FeB-type lanthanum monosilicide (Pnma), (0 1 0) face, thickness t = 5.9 Å / GGA-PBE / electron work function: 3.04 eV
Cd2BiSbGa2S8 (C2) / GGA-PBEsol / average bond length from Bi to its 4 closest atoms: 2.703 angstrom / average bond length from Sb to its 4 closest atoms: 2.655 angstrom
CaMgC4 (Cm), neutral V_C defect (site 4 of 4), 24 atoms per supercell / GGA-PBEsol / net spin magnetisation per cell: 1.999 Bohr magnetons / maximum spin magnetic moment on a single atom: 0.732 Bohr magnetons
LaScTa2O8 (I-4) / GGA-PBE / E_form: -3.14 eV per atom
Tl3AsSeS2 (Cm) / WC / atomic volume: 26.3 Å3/atom
VReSi4 (C2/m), (1 0 0) face, thickness t = 15.3 Å / PET-OMat-S (machine-learned potential) / surface energy σ: 2.23 J m-2
Ga3InN4 (Cm) / HSE06@PBE / computed E_gap: 1.95 eV; vs experiment: In0.25Ga0.75N (alloy, wurtzite, P63mc): band gap 2.71 eV (film, spectroscopic ellipsometry)
In5As3Sb2 (Imm2), (1 0 0) face, thickness t = 6.8 Å / DFT-LDA / IP: 4.94 eV
Al2InGa2P3As2 (Cm) / SevenNet-0 (machine-learned potential) / E_form: -0.43 eV per atom
rock-salt indium nitride, (0 0 1) face, thickness t = 7.0 Å / GGA-PBEsol / electron work function: 4.32 eV
ZnTe (zinc telluride) / PBE+D3 (remark: doubtful: the pseudopotential, basis or grid may have caused an error) / highest zone-center phonon frequency of the computed cell: 156.7 cm⁻¹
LaY2 (P-6m2), (11-20) face, thickness t = 7.2 Å / GGA-PBEsol / average nearest-neighbor distance ⟨d_NN⟩: 3.429 angstrom / film thickness (nucleus to nucleus): 5.563 angstrom / shortest interatomic distance d_min: 3.355 angstrom
HfZr2TiN4 (P2/m) / r2SCAN meta-GGA / cell parameter a: 5.488 angstrom / cell parameter along the b axis: 3.181 angstrom / c: 5.514 angstrom / β angle of the conventional unit cell: 109.5 degrees
CdZnSe2 (R3m), (11-20) face, thickness t = 4.1 Å / HSE06@PBE / computed minimum direct band gap: 2.995 eV; vs experiment: bulk CdZnSe2 (alloy, F-43m): band gap 2.1 eV (experimental value quoted from Adachi's 2009 compilation)
TiSiO4 (titanium orthosilicate) (F-43m), neutral V_Si defect, 24 atoms per supercell / GGA-PBE / mean outward relaxation of the nearest neighbours around the defect: -0.028 angstrom / largest displacement of a host atom: 0.028 angstrom
La3BiSc2Al2O12 (P-4) / GGA-PBEsol / conduction-band effective mass: 0.65 m_0